Calculated properties

[r²SCAN+rVV10] BiGaTeO6 in P312: volume = 13 Å³/atom
[DFT-r2SCAN] Sr2Ga2O5 in Pbca, orthorhombic: density = 5.18 g/cm³, energy above competing phases = 0 meV/atom, cohesive energy = 5.20 eV/atom
[DFT-r2SCAN] NdMnO3 in Pnma (remark: 4f moments left out): largest atomic moment = 3.39 μB, magnetisation = 0.79 T, size of the spin polarisation at Fermi level = 100 %, lead of parallel spins over the best other order = 12 meV per magnetic atom; vs experiment: ordered moment 3.22 μB (for Mn, 1.5 K, neutron powder diffraction)
[DFT-r2SCAN] Ba3Si2As4 in C2/c: net magnetic moment = 0.0 μB/atom